Simulation summary

Crystal; Space group; Method; Remark; Top optical phonon [cm⁻¹]; experiment
monoclinic Sr6Sc2Al4O15; #5; DFT-r2SCAN; without LO-TO splitting; 944; -
RuPS; P21/c; DFT-r2SCAN; without LO-TO splitting; 481; -
ZrSnF6; Cmme; r²SCAN+rVV10; "has imaginary modes; without LO-TO splitting"; 559; -
tetragonal Tl4CdI6; #128; r²SCAN+rVV10; without LO-TO splitting; 155; -
BaAgNbS4; P21/m; r²SCAN+rVV10; "has imaginary modes; without LO-TO splitting"; 453; -
rhombohedral ordered Sr0.5Ca0.5Te0.5Se0.5; #160; r²SCAN+rVV10; without LO-TO splitting; 211; -
orthorhombic YAgTeSe; #35; r²SCAN+rVV10; without LO-TO splitting; 189; -
wolframite-type manganese molybdate; -; r²SCAN+U; without LO-TO splitting; 831; MnMoO4 (C2/m): highest zone-centre phonon 944 cm⁻¹ (powder, Raman spectroscopy)
triclinic Sr2CoTeO6; #2; r²SCAN+U; without LO-TO splitting; 730; Sr2CoTeO6 (P21/c): highest zone-centre phonon 753 cm⁻¹ (powder, 295 K, unpolarised Raman scattering)
tetragonal Ba2NiF6; #139; r²SCAN+U; without LO-TO splitting; 490; -
Ge2TeSe; R-3m; DFT-r2SCAN; "has imaginary modes; without LO-TO splitting"; 169; -
orthorhombic HgC4N2H4Cl2; #74; r²SCAN+rVV10; without LO-TO splitting; 3232; -
YInO3; P63cm; DFT-r2SCAN; without LO-TO splitting; 641; highest zone-centre phonon 611 cm⁻¹ (powder, 295 K, Raman)
monoclinic TlAlS2; #15; r²SCAN+rVV10; without LO-TO splitting; 499; -
fluorite thoria; -; DFT-r2SCAN; without LO-TO splitting; 450; highest zone-centre phonon 466 cm⁻¹ (by Raman spectroscopy, on a single crystal)
trigonal ordered BaSr1.5Ca0.5MgSi2O8; #156; DFT-r2SCAN; "has imaginary modes; without LO-TO splitting"; 1082; -
trigonal MgNi2F6; #162; r²SCAN+U; without LO-TO splitting; 492; -
Ag2NiInF7; Imma; r²SCAN+U; "has imaginary modes; without LO-TO splitting"; 541; -
MoS2; P63/mmc; r²SCAN+rVV10; "has imaginary modes; without LO-TO splitting"; 474; highest zone-centre phonon 470 cm⁻¹ (300 K, infrared reflectivity)
SrAg2GaF8; P2/m; DFT-r2SCAN; "has imaginary modes; without LO-TO splitting"; 528; -
Mg2ZnN2; I4/mmm; DFT-r2SCAN; without LO-TO splitting; 739; -
Cs2SiP2; Ibam; r²SCAN+rVV10; without LO-TO splitting; 475; -
Mg2TaN3; C2/m; DFT-r2SCAN; "has imaginary modes; without LO-TO splitting"; 731; -
rhombohedral SrSnB2S6; #148; DFT-r2SCAN; without LO-TO splitting; 834; -
triclinic RbSnSe2S; #2; r²SCAN+rVV10; without LO-TO splitting; 349; -
MgFeAlO4; P4122; r²SCAN+U; without LO-TO splitting; 718; -
Er2CuB4O10; P21/c; DFT-r2SCAN; without LO-TO splitting; 1123; -
CoAlCr4S8; F-43m; DFT-r2SCAN; without LO-TO splitting; 428; -
tetragonal ordered Mg0.5Hg0.5Te; #122; r²SCAN+rVV10; without LO-TO splitting; 261; -
rhombohedral Sc2Zr5O13; #146; DFT-r2SCAN; without LO-TO splitting; 753; -
monoclinic AgCrO2F2; #11; r²SCAN+U; without LO-TO splitting; 832; -
SrPbCdO2Br2; Cm; DFT-r2SCAN; without LO-TO splitting; 512; -